Computed values

Task: estimate the PET-OMat-S (machine-learned potential) result for Sn₂Cu₂AgNi₃ in Cmmm, No. 65 (+0.8% isotropic strain within the (100) plane).
Answer: atomic volume 14.4 Å3/atom

Task: estimate the MACE-MPA-0+D3(BJ) (machine-learned potential) result for BiAlO3 in R-3 (remark: doubtful: it relaxed to a cell whose proportions differ from the given one's by over 8%).
Answer: atomic volume 13.9 Å3/atom

Q: What does DFT-PBE give for ZnCdLi₂P₂ in R3m, No. 160?
A: The atomic volume is 17.5 Å3/atom.

Q: What does Stillinger-Weber (force field) give for Zn₂HgCdSe₄ in P3m1, No. 156 (P3m1-type order, 20% pairs of dissimilar atoms)?
A: The atomic volume is 25.2 Å3/atom.

Task: estimate the DFT-PBE result for LiBe2Ge2 in P4/nmm.
Answer: atomic volume 14.6 Å3/atom

Task: estimate the DFT-PBEsol result for HgY in Pm-3m.
Answer: atomic volume 24.6 Å3/atom
In experiments on HgY (Pm-3m), the volume is 24.96 Å³/atom (diffraction).

Q: What does PBE+D3(BJ) give for zinc-blende AlP in F-43m (-2.4% biaxial strain in the (110) plane)?
A: The atomic volume is 19.6 Å3/atom.

Q: What does DFT (LDA) give for HfTe₂ (hafnium ditelluride) in P-3m1, No. 164 (at p = 2 GPa)?
A: The atomic volume is 26.4 Å3/atom.